Simulation summary

CaMgZn4As4 [P2/m], -3.6% biaxial strain in the (001) plane by HSE → calculated energy gap 0.24 eV
Ca2MnGe3 [Pnnm] by GGA-PBE → E_form -0.42 eV atom⁻¹
PtS (platinum monosulfide) [P42/mmc], -1.5% biaxial strain in the (100) plane by GGA-PBEsol → strain-induced change in total energy 8.310 meV/atom, avg. in-plane stress (+ = tension) -4.894 GPa
rock-salt lithium hydride by GGA-PBEsol (remark: without LO-TO splitting) → top zone-centre optical mode 622 cm⁻¹; vs measured: highest zone-centre phonon = 592.4 cm⁻¹
TaWMo2As4 [Pmm2], on the lattice of TaWMo2P4 by vdW-DF-cx → electronic DOS in a window of about ±0.2 eV centered on the Fermi energy 0.448 states/eV per atom
ordered Ta1.5Nb1.5Al2 [Amm2], on the lattice of Ta3Nb3Ga4 by r²SCAN → electronic DOS in a window of about ±0.2 eV centered on the Fermi energy 0.325 states/eV per atom
LiH2N [Fddd] by HSE06@PBE → calculated energy gap 4.96 eV
ordered Ge0.75Si0.25 [P63mc], -0.8% biaxial strain in the (0001) plane by GGA-PBEsol (remark: without LO-TO splitting) → top zone-centre optical mode 403 cm⁻¹